DFT results

crystal & symmetry & system & theory & remark & magnetic moment [Bohr magnetons per atom] & observed \\
\hline
ScFeGe & P-62m, #189 & - & DFT (PBEsol) & - & 0.59 & - \\
MnP-type FeP & Pnma & -3% biaxial strain in the (010) plane, other dimensions held & DFT (PBEsol) & - & 0.00 & - \\
Y4Cr3B6 & R-3m & - & DFT (PBE) & - & 0.00 & - \\
Cs2RbMnF5 & P4/mbm, #127 & - & PBE+U & - & 0.56 & - \\
AuVO2 & R-3m, #166 & ferromagnetic order & PBE+D3(BJ) & - & 0.25 & - \\
ErRh3C & Pm-3m & - & DFT (PBEsol) & - & 0.57 & - \\
CrNbO4 & I-4m2, #119 & +1% biaxial strain parallel to (110) & DFT (PBEsol) & - & 0.49 & - \\
CaFeCoO4 & Pmmn, #59 & - & DFT (r2SCAN) & - & 0.00 & - \\
Li2MnCoO3 & P212121, #19 & - & DFT (r2SCAN) & - & 0.29 & - \\
NaSc2FeO6 & R-3, #148 & using the NaLa2FeO6 cell parameters & DFT (PBEsol) & - & 0.30 & - \\
ZnMnTe2 & Cm & on the lattice of CdMnTe2 & WC & - & 0.00 & - \\
cubic perovskite BaRuO3 & Pm-3m, #221 & at 4 GPa & HSEsol & doubtful & 0.40 & BaRuO3 (3C cubic perovskite, Pm-3m) at ambient pressure: saturation moment per atom 0.16 μB \\